Crystal, Space group, Case, Functional, Remark, Result, measured
monoclinic Li4Sr3Si2N6, C2/m, "O_N (7-fold site), substitution level 1/18", DFT (LDA), -, calculated largest Eg near the Fermi energy 1.958 eV; calculated highest occupied to lowest unoccupied eigenvalue gap 0.000 eV, -
rhombohedral CsBeBr3, R3m, "Cl_Br, substitution level 1/27", DFT-r2SCAN, -, calculated largest Eg near the Fermi energy 5.030 eV; calculated highest occupied to lowest unoccupied eigenvalue gap 5.030 eV, -
Pb6SnSSe6, Cm, -, DFT-HSE06, -, calculated largest Eg near the Fermi energy 0.602 eV; calculated highest occupied to lowest unoccupied eigenvalue gap 0.602 eV, -
cubic MgHg3S4, P-43m, "P_S, substitution level 1/32", DFT-r2SCAN, -, calculated largest Eg near the Fermi energy 0.719 eV; calculated highest occupied to lowest unoccupied eigenvalue gap 0.000 eV, -
HfTeH2, R3m, "neutral H vacancy (site 2 of 2), 64-atom cell", DFT-r2SCAN, -, calculated largest Eg near the Fermi energy 0.644 eV; calculated highest occupied to lowest unoccupied eigenvalue gap 0.000 eV, -
double perovskite Ba2CdTeO6, -, -, DFT-HSE06, -, calculated largest Eg near the Fermi energy 2.869 eV; calculated highest occupied to lowest unoccupied eigenvalue gap 2.869 eV, "Ba2CdTeO6 (I4/m): band gap 3.3 eV (powder, diffuse reflectance)"
trigonal Sc5AlN6, P-3m1, "neutral V_N (site 3 of 3), cell size N_atoms = 48", r²SCAN+D3(BJ)-ATM, -, calculated largest Eg near the Fermi energy 0.298 eV; calculated highest occupied to lowest unoccupied eigenvalue gap 0.000 eV, -
In2Al2N3P, Pm, "neutral In vacancy (next to 2 N and 2 P), under -2.4% of biaxial strain in the (001) plane (on the ordered crystal's own axes), 32-atom cell", DFT-PBEsol, -, calculated largest Eg near the Fermi energy 0.419 eV; calculated highest occupied to lowest unoccupied eigenvalue gap 0.037 eV, -
In2TiO5, Cmcm, "neutral Ti vacancy, 32-atom cell", DD-r²SCANH, -, calculated largest Eg near the Fermi energy 3.071 eV; calculated highest occupied to lowest unoccupied eigenvalue gap 3.071 eV; total spin moment ms of the cell 2 μ_B; maximum atom-resolved spin moment 0.645 μ_B, -
monoclinic HfGe2SiO8, Pm, -, DFT-HSE06, -, calculated largest Eg near the Fermi energy 3.694 eV; calculated highest occupied to lowest unoccupied eigenvalue gap 3.694 eV, -
tetragonal Pb6CdTe7, I4/mmm, -, DFT-r2SCAN, -, calculated largest Eg near the Fermi energy 0.619 eV; calculated highest occupied to lowest unoccupied eigenvalue gap 0.619 eV, -
cubic double perovskite Sr2AlNbO6, -, "Zn_Al, substitution level 1/4", AM05, -, calculated largest Eg near the Fermi energy 2.768 eV; calculated highest occupied to lowest unoccupied eigenvalue gap 0.000 eV, -
orthorhombic YSc6N7, Immm, -, DFT-r2SCAN, -, calculated largest Eg near the Fermi energy 0.350 eV; calculated highest occupied to lowest unoccupied eigenvalue gap 0.350 eV, -
ilmenite-type ZnTiO3, R-3, "Pd_Ti, substitution level 1/8", DD-RSH-CAM, -, calculated largest Eg near the Fermi energy 5.057 eV; calculated highest occupied to lowest unoccupied eigenvalue gap 5.057 eV, undoped ZnTiO3 (R-3): band gap 3.1 eV
cubic perovskite KVF3, -, -, DFT-HSE06, not the ground state, calculated largest Eg near the Fermi energy 3.067 eV; calculated highest occupied to lowest unoccupied eigenvalue gap 3.067 eV; maximum atom-resolved spin moment 2.430 μ_B, -
rhombohedral Cd5HgSbSe5, R3, middle dopant–dopant configuration, DFT-HSE06, -, calculated largest Eg near the Fermi energy 0.779 eV; calculated highest occupied to lowest unoccupied eigenvalue gap 0.000 eV, -
TaCl3Br, Immm, "S substituting for Br, 1 in 8", r²SCAN+D3(BJ), -, calculated largest Eg near the Fermi energy 0.876 eV; calculated highest occupied to lowest unoccupied eigenvalue gap 0.876 eV, -
MgAu2F8, C2/m, -, rVV10, doubtful: two programs disagree under rVV10, calculated largest Eg near the Fermi energy 1.471 eV; calculated highest occupied to lowest unoccupied eigenvalue gap 1.471 eV, -
cubic Ca6GeO8, Fm-3m, -, SCAN, -, calculated largest Eg near the Fermi energy 3.127 eV; calculated highest occupied to lowest unoccupied eigenvalue gap 3.127 eV, -
hexagonal NaLa2C3O9F, P-6m2, "P_O (3-fold site), substitution level 1/27", DFT-PBEsol, -, calculated largest Eg near the Fermi energy 2.134 eV; calculated highest occupied to lowest unoccupied eigenvalue gap 0.548 eV, -
cubic Ni2SiO4, Fd-3m, "P_Ni, substitution level 1/8", HISS, -, calculated largest Eg near the Fermi energy 3.337 eV; calculated highest occupied to lowest unoccupied eigenvalue gap 3.337 eV; total spin moment ms of the cell 13 μ_B; maximum atom-resolved spin moment 1.779 μ_B, -
monoclinic TiVO4, P21/m, "Br_O (site 4 of 4), substitution level 1/16", DFT-PBEsol, -, calculated largest Eg near the Fermi energy 2.111 eV; calculated highest occupied to lowest unoccupied eigenvalue gap 0.027 eV, -
SnGe5Si2, I-4, -, DFT-HSE06, -, calculated largest Eg near the Fermi energy 0.782 eV; calculated highest occupied to lowest unoccupied eigenvalue gap 0.782 eV, -
rhombohedral Na2MnTeO6, R3, "Fe_Mn, substitution level 1/4", DFT-HSE06, "doubtful: the run may have ended in a false, metastable or unconverged electronic or spin state", calculated largest Eg near the Fermi energy 3.141 eV; calculated highest occupied to lowest unoccupied eigenvalue gap 3.141 eV; total spin moment ms of the cell 11 μ_B; maximum atom-resolved spin moment 2.773 μ_B, -